{"formula": "TiPtSi2", "sg": "No. 47", "xc": "DFT-PBEsol", "energy of formation [eV per atom]": -0.66}
{"formula": "awaruite (Ni3Fe)", "xc": "TPSS", "calculated band gap [eV]": 0.00}
{"formula": "PbCdSTe", "sg": "No. 160", "xc": "DFT-HSE06", "calculated smallest direct gap [eV]": 1.451}
{"formula": "CsMnVF6", "sg": "No. 74", "xc": "PBE+U", "lattice constant a [Å]": 7.617, "lattice constant b [Å]": 7.705, "lattice constant c [Å]": 10.78}
{"formula": "Hf2VN3", "sg": "C2/m", "xc": "DFT-PBEsol", "density of states within about 0.4 eV of the Fermi level [states/eV per atom]": 0.516, "energy relative to the P2/m order [meV/atom]": -2.723}
{"formula": "SiO2", "sg": "P6222", "case": "-2% biaxial strain in the (11-20) plane", "xc": "DFT-r2SCAN", "calculated band gap [eV]": 6.33, "experiment": "unstrained SiO2 (quartz, P3121): band gap = 9.0 eV (approximate)"}
{"formula": "Co4InGa", "sg": "No. 187", "xc": "DFT-PBE", "density of states within about 0.2 eV of the Fermi level [states/eV per atom]": 1.655, "spin polarisation near the Fermi level [%]": -64.28, "largest spin moment on one atom [μB]": 1.306}
{"formula": "CaMgZn4As4", "sg": "No. 10", "case": "(001) plane strained biaxially by -3.6%", "xc": "DFT-PBEsol", "lowest optical phonon at the zone centre (negative if imaginary) [cm⁻¹]": 69.10}
{"formula": "Ba2ZrTiO6", "sg": "Fm-3m", "xc": "rigid-ion Morse (force field)", "volume [Å³ per atom]": 13.7}
{"formula": "Ga2AlAs3", "sg": "No. 156", "xc": "GFN1-xTB (tight binding)", "volume [Å³ per atom]": 23.2}
{"formula": "Ge3Si3N8", "sg": "No. 6", "xc": "DFT-PBE", "calculated band gap [eV]": 3.12}
{"formula": "BaCdPF", "sg": "No. 129", "case": "(001) plane strained biaxially by +3%", "xc": "DFT (LDA)", "remark": "without LO-TO splitting", "top optical phonon [cm⁻¹]": 288}
{"formula": "Fe2CoAl", "sg": "No. 123", "case": "under +4.5% shear between [110] and [001]", "xc": "EAM (force field)", "remark": "doubtful: it relaxed to a cell whose proportions differ from the given one's by over 8%", "energy relative to the unstrained cell [meV/atom]": 7.196, "shear stress [GPa]": 4.122}
{"formula": "MgZnSnO4", "sg": "No. 74", "case": "(001) plane strained biaxially by +1%", "xc": "DFT-PBEsol", "lattice constant a [Å]": 6.114, "lattice constant b [Å]": 6.301, "lattice constant c [Å]": 8.591, "density [g/cm³]": 5.468, "mean distance to the nearest neighbour [Å]": 2.029, "shortest distance from Zn to its first shell of neighbours [Å]": 2.118}
{"formula": "zinc-blende InSb", "sg": "F-43m", "case": "+2% biaxial strain in the (111) plane", "xc": "DFT-PBE", "energy relative to the unstrained cell [meV/atom]": 6.812, "mean in-plane stress, positive in tension [GPa]": 1.464}
{"formula": "AgBr", "sg": "No. 225", "xc": "DFT-PBE", "remark": "without LO-TO splitting", "top optical phonon [cm⁻¹]": 74, "experiment": "highest zone-centre phonon = 85 cm⁻¹ (25 K, far-infrared reflection)"}
{"formula": "NiCdPb8", "sg": "C222", "xc": "DFT (LDA)", "density of states within about 0.2 eV of the Fermi level [states/eV per atom]": 0.533}
{"formula": "Dy2Fe17C3", "sg": "R-3m", "xc": "DFT-PBE", "volume [Å³ per atom]": 12.1}
{"formula": "InSbTe3", "sg": "No. 160", "case": "uniaxial strain ∥ [11-20]: -1%", "xc": "PBE+D3(BJ)", "remark": "doubtful", "density of states within about 0.2 eV of the Fermi level [states/eV per atom]": 0.176}
{"formula": "GeSb2Te4", "case": "freestanding sheet, -1% in-plane uniaxial strain perpendicular to the shortest lattice vector", "xc": "DFT-PBEsol", "remark": "doubtful", "electron affinity [eV]": 4.13}
{"formula": "Ni4SiGe3", "sg": "No. 6", "case": "(100) plane strained biaxially by +2%", "xc": "DFT-PBE", "remark": "doubtful", "energy relative to the unstrained cell [meV/atom]": 6.335}
{"formula": "cubic PbHfO3", "sg": "Pm-3m", "case": "at 3 GPa", "xc": "DFT-PBEsol", "hole mass (harmonic mean over directions) [m_e]": 0.447}
{"formula": "FeCoPt3Ni3", "sg": "P-4m2", "xc": "DFT-PBEsol", "volume [Å³ per atom]": 12.4}
{"formula": "Cs2Sn2Cl3Br3", "sg": "No. 99", "case": "(110) plane strained biaxially by +1.6%", "xc": "HSE06@PBE", "calculated smallest direct gap [eV]": 1.324, "experiment": "unstrained CsSnCl1.5Br1.5 (alloy, Pm-3m): band gap = 2.26 eV (diffuse reflectance)"}
{"formula": "WMo3C4", "sg": "No. 25", "case": "(001) plane strained biaxially by +1.6%", "xc": "DFT-r2SCAN", "density of states within about 0.2 eV of the Fermi level [states/eV per atom]": 0.184, "energy relative to the unstrained cell [meV/atom]": 13.06, "mean in-plane stress, positive in tension [GPa]": 12.39}
{"formula": "Co3Ni", "sg": "No. 10", "xc": "EAM (force field)", "volume [Å³ per atom]": 11.2}
{"formula": "CdTiSb2", "sg": "No. 160", "xc": "DFT-PBEsol", "lattice constant a [Å]": 4.462, "lattice constant c [Å]": 17.67, "density [g/cm³]": 6.601, "mean distance to the nearest neighbour [Å]": 2.742}
{"formula": "Al3As2Sb", "sg": "Pm", "xc": "r2SCAN0", "calculated smallest direct gap [eV]": 2.575}
{"formula": "monoclinic InSe", "case": "(010) in-plane biaxial strain of +2.25%, no out-of-plane cell relaxation", "xc": "PBE+D3(BJ)", "energy relative to the unstrained cell [meV/atom]": 7.710, "mean in-plane stress, positive in tension [GPa]": 2.020}
{"formula": "ilmenite-type NaNbO3", "sg": "R-3", "xc": "DFT-PBEsol", "lattice constant a [Å]": 5.332, "lattice constant c [Å]": 15.63, "density [g/cm³]": 4.244, "mean distance to the nearest neighbour [Å]": 1.987, "experiment": "a = 5.335, c = 15.611 Å (diffraction); NaNbO3 (orthorhombic, Pbcm): density = 4.55 g/cm³"}
{"formula": "MgCdCo4O8", "sg": "F-43m", "case": "+1.5% biaxial strain in the (110) plane", "xc": "CHGNet 0.3.0 (machine-learned potential)", "energy relative to the unstrained cell [meV/atom]": 1.587, "mean in-plane stress, positive in tension [GPa]": 1.557}
{"formula": "wurtzite AlSb", "sg": "P63mc", "xc": "rev-vdW-DF2", "bulk modulus [GPa]": 51, "experiment": "AlSb (zincblende, F-43m): bulk modulus = 58 GPa"}